First-principles data

## Li$_{2}$Sn$_{5}$ (space group P4/mbm), compare: mixture
PBEsol results
E$_{g}$ (PBEsol): 0.00 eV

## BaSn3 (space group P63/mmc), compare: mixture
PBEsol results
E$_{g}$ (PBEsol): 0.00 eV
measured: band gap = 0 eV (metallic, no gap)

## Nd$_{3}$ZrSb$_{5}$ (space group P6$_{3}$/mcm), compare: mixture
PBEsol results
remark: 4f levels left out
E$_{g}$ (PBEsol): 0.00 eV